According to r2SCAN, Cl5 Hg7 In1 S6 (#2) has a volume of 26 Å³/atom. When it is measured, the volume is 25.02 Å³/atom (293 K, diffraction).
At the PBE0 level, As1 K3 S11 Ta2 (#9) shows a volume of 26 Å³/atom. When it is measured, the volume is 24.22 Å³/atom (100 K, diffraction).